Calculated properties

Ga3Al3P4Sb2 (P3m1, No. 156) by r²SCAN => atomic volume 23.2 Å³/atom
C6H6BrN (P21/m), at 1.5 GPa by r2SCAN+D3(BJ) => atomic volume 9.9 Å³/atom; vs measured: C6H6BrN (P21/m) at ambient pressure: volume = 11.43 Å³/atom (120 K, diffraction)
HfSiC2 (P63mc, No. 186) by DFT-LDA => atomic volume 12.7 Å³/atom
B1 yttrium nitride, biaxial ε_∥ = -1.6%, (110) plane by revM06 => atomic volume 14.4 Å³/atom; vs measured: unstrained YN (Fm-3m): volume = 14.65 Å³/atom (diffraction)
AgCu2MnSe4 (Fmm2, No. 42) by r²SCAN => atomic volume 22.3 Å³/atom
Fe5Co4Pt (P4/mmm, No. 123), +2.4% uniaxial strain parallel to [001] by PET-OMat-S (machine-learned potential) => atomic volume 12.0 Å³/atom
AlGaV2O8 (Cm, No. 8) by MACE-MPA-0 (machine-learned potential) => atomic volume 11.5 Å³/atom
GaAlSe3 (Cmc21, No. 36), +1% uniaxial strain parallel to [001] by rev-vdW-DF2 => atomic volume 23.8 Å³/atom
ZrSnTe4 (Cmc21), +2.25% uniaxial strain along [010] by PET-OMat-S+D3(BJ) (machine-learned potential) => atomic volume 30.6 Å³/atom
NaCl-type gallium telluride, +1.5% uniaxial strain parallel to [001] by MACE-MPA-0 (machine-learned potential) => atomic volume 26.2 Å³/atom; vs measured: unstrained GaTe (C2/m): volume = 29.94 Å³/atom (diffraction)
CsSnBr3 (P4/mbm) by GGA-PBEsol => atomic volume 37.9 Å³/atom
SrAu5Zn (I-4m2), at 2.5 GPa by PET-MAD-S 1.6 (machine-learned potential) => atomic volume 19.3 Å³/atom